Calculated properties

hexagonal Li2IrPt (P-6m2) / r²SCAN / V/N 13.4 Å³ per atom
rock-salt YbS (Fm-3m) / r2SCAN+rVV10 / enthalpy of formation -2.51 eV/atom; vs expt.: formation enthalpy = -97.9 kcal/mol (298 K)
triclinic NaWO4H (P-1) / a learned potential, harmonic, on a structure that the potential relaxed and DFT didn't / minimum optical mode frequency at Γ from a machine-learning force field (MLFF, imaginary modes negative) 66 cm-1 / MLIP highest zone-center phonon frequency without the non-analytical correction 3592 cm-1 / lowest phonon frequency at cell-doubling wavevectors from a machine-learning potential (negative if imaginary) -35 cm-1 / MLIP minimum phonon frequency ω_min (negative if imaginary, otherwise 0) -35 cm-1 / highest phonon frequency from a machine-learned interatomic potential 3619 cm-1
Na2CuAs (Cmcm) / r²SCAN / total magnetic moment per atom 0.00 μB/atom
beta′-AgZn (Pm-3m) / r²SCAN / mass density 9.26 g/cm³ / ΔE vs. competing phases 16 meV per atom / DOS(EF) 0.23 per eV per atom
ThW2O8 (I-4) / r²SCAN / total magnetic moment per atom 0.00 μB/atom
orthorhombic Au2O3 (Fdd2) / r2SCAN+rVV10 / enthalpy of formation -0.17 eV/atom; vs expt.: formation enthalpy = -13 kJ/mol (by differential scanning calorimetry)
rhombohedral NaInI2 (R-3m) / r2SCAN+rVV10 / V/N 37.0 Å³ per atom
cubic Pt3Ga7 (Im-3m) / PBEsol, quasi-harmonic to first order / DFT-PBEsol average linear TEC in the range 300–1000 K 11.1 ppm/°C / αL (directional mean, 300 K, PBEsol) 10.7 ppm/°C / Grüneisen γ (PBEsol, 300 K) 1.71 / isochoric thermal pressure coefficient at room temperature calculated with the PBEsol functional 4.06 MPa/K
tetragonal SrRhH2 (P4/mmm) / r²SCAN / enthalpy of formation -0.55 eV/atom
K2BaNb2O7 (I4/mmm) / r2SCAN, of the electrons alone, at long wavelengths / optical index n 2.070 / birefringence Δn 0.193
tetragonal ErPt2B2C (I4/mmm) / r²SCAN (remark: 4f moments left out) / total magnetic moment per atom 0.00 μB/atom
orthorhombic K2PtAs2 (Cmcm) / r²SCAN (remark: without LO-TO splitting) / maximum zone-center phonon frequency (no LO-TO splitting) 289 cm-1
MgMnSeS (P4/nmm), transition: Néel / r2SCAN fit to orders, Monte Carlo / T_N (fit to magnetic configurations) 83 K
hexagonal NaBaCoH6 (P6_3mc) / r²SCAN / largest squared coupling factor of the longitudinal thickness mode 4.9 % / maximum longitudinal piezoelectric coefficient d33 17.5 pC/N / maximum longitudinal piezoelectric stress coefficient 0.46 C/m2 / largest transverse piezoelectric stress coefficient e31,f of a film clamped in plane 0.60 C/m2 / largest g33 over all crystal orientations 169.0 mV m/N / maximum energy harvesting figure of merit e31,f²/ε 3.8 GPa
hexagonal KSnAs (P6_3mc) / r2SCAN+rVV10 / enthalpy of formation -0.50 eV/atom
demicheleite-(I) (BiSI) (Pnma) / rev-vdW-DF2 / mass density 6.61 g/cm³; vs expt.: density = 6.87 g/cm³ (298 K, X-ray)
monoclinic CuTeI (P2_1/c) / r2SCAN+rVV10 / V/N 30.0 Å³ per atom
orthorhombic Rb3NbO4 (Pmn2_1) / r²SCAN / hydrostatic piezoelectric charge coefficient 8.2 pC/N / algebraically smallest principal piezoelectric strain constant under a polar-axis field -19.3 pC/N / maximum shear piezoelectric coefficient 52.9 pC/N / k²_max (thickness-shear mode) 25.8 %
LiMgAu2 (Fm-3m) / r²SCAN / enthalpy of formation -0.58 eV/atom
cubic Th3SnN (Pm-3m) / r²SCAN / enthalpy of formation -0.90 eV/atom
monoclinic In3AlSe5S (Pm), start: HSE06 / G₀W₀@HSE06 / min. Eg^dir (G0W0, HSE06 start) 1.83 eV / excess of the smallest direct quasiparticle bandgap over the fundamental one in one-shot GW from HSE06 0.05 eV
CuHg (Pnma) / r²SCAN / mass density 13.18 g/cm³ / ΔE vs. competing phases 180 meV per atom / energy of cohesion 1.99 eV/atom / DOS(EF) 0.30 per eV per atom
hexagonal YCuTe2 (P6_3mc) / r2SCAN+rVV10 / enthalpy of formation -1.04 eV/atom